Simulation summary

## SrAlGaTe4 (I222, no. 23)
AM05 results
computed bandgap: 0.92 eV

## VSi (P213)
vdW-DF-C09 results
lowest zone-center optical phonon frequency (negative if imaginary): 163.2 1/cm

## Hf2RuCu (P4/mmm, no. 123)
DFT-LDA results
formation energy from the elements: -0.43 eV/atom

## RhTeS2 (C2/m, no. 12), +2.4% biaxial strain in the (001) plane, other dimensions held
r2SCAN meta-GGA results
N(E) within ~0.2 eV of EF: 0.315 states/eV per atom
average band velocity magnitude at EF: 5.789 10⁵ m/s
E(ε) − E(0): 15.01 meV atom⁻¹
mean in-plane stress (negative in compression): 4.459 GPa

## bismuthinite (bismuth(III) sulfide), -2.4% uniaxial strain along [001]
DFT-LDA results
cell volume per atom: 23.7 Å3/atom
lab value: unstrained Bi2S3 (Pnma): volume = 24.91 Å³/atom (diffraction)

## CsCl-type potassium hydride (Pm-3m, no. 221), -1.2% biaxial strain in the (001) plane
HSE06 hybrid DFT results
computed bandgap: 3.18 eV

## MgCdSe2 (P-4m2, no. 115)
B3PW91 results
computed lowest direct bandgap: 2.628 eV

## Y2NiAuC (P4/mmm)
HSE06 hybrid DFT results
computed bandgap: 0.00 eV

## Ni2Ru3 (R-3m, no. 166), on the lattice of Ni2Cu3
DFT (PBEsol) results
N(E) within ~0.2 eV of EF: 1.239 states/eV per atom

## ScInS2 (R-3m)
DFT-LDA results
lowest zone-center optical phonon frequency (negative if imaginary): 55.59 1/cm

## V2CuCS2 (P3m1, no. 156)
TPSS results
N(E) within ~0.2 eV of EF: 0.465 states/eV per atom

## Ni2Ga2Al (P-3m1)
HSE12 results
computed bandgap: 0.00 eV

## Sr3PbS4 (Pmmm, no. 47), on the lattice of Sr3PbSe4
GAM results
average electronic part of the relative permittivity: 5.382
zero-frequency electronic refractive index (directional average): 2.320

## SrZnC2N4 (Cmcm, no. 63)
SevenNet-0 (machine-learned potential) results
G_Hill: 16.70 GPa
VRH-averaged elastic modulus E: 45.85 GPa
Poisson's ratio (Voigt–Reuss–Hill average): 0.373
longitudinal wave velocity of the polycrystalline aggregate: 5.045 km s⁻¹
transverse wave speed cT in a polycrystalline solid: 2.272 km s⁻¹
ΘD (elastic): 309.7 K

## AlBPSb (P3m1, no. 156)
r2SCAN+D3(BJ) results
cell volume per atom: 19.2 Å3/atom

## Cu2GaAlS4 (I-4)
r2SCAN meta-GGA results
unit-cell parameter a: 5.308 Å
c lattice constant: 10.49 Å
crystal density: 3.956 g cm⁻³
average nearest-neighbour interatomic distance: 2.278 Å

## AgGa3As2Se2 (P-4m2, no. 115), +2.4% biaxial strain in the (110) plane, other dimensions held
PET-MAD-S 1.6+D3(BJ) (machine-learned potential) results
lowest zone-center optical phonon frequency (negative if imaginary): 36.24 1/cm

## Ba4Y3BiO10 (P1, no. 1)
DFT (PBEsol) results
electron effective mass m*: 0.99 mₑ

## In2Al2NAs3 (Cm)
DFT (PBEsol) results
cell volume per atom: 21.5 Å3/atom

## Zn4S2SeTe (Pm), +1.6% uniaxial strain along [100]
r2SCAN meta-GGA results
longest center-to-vertex distance in the Te coordination polyhedron: 2.634 Å
⟨ε⊥⟩: -0.363 %

## RbNaZn2As2 (P-3m1, no. 164), on the lattice of RbNaZn2P2
DFT (PBEsol) results
lowest zone-center optical phonon frequency (negative if imaginary): 54.19 1/cm

## Mn4STe3 (R3m, no. 160)
PET-OMat-S (machine-learned potential) results
remark: not the ground state
formation energy from the elements: -0.15 eV/atom

## AgNCO (Cmcm), +0.8% biaxial strain in the (010) plane
r2SCAN+D3(BJ) results
remark: without LO-TO splitting
highest-frequency Γ mode without LO–TO splitting: 2178 1/cm

## HfTi5Mo2Ga4 (C2/m, no. 12), +2.4% biaxial strain in the (001) plane
r2SCAN meta-GGA results
longest center-to-vertex distance in the Hf coordination polyhedron: 3.495 Å
out-of-plane strain ε⊥ for the (001) orientation: -1.688 %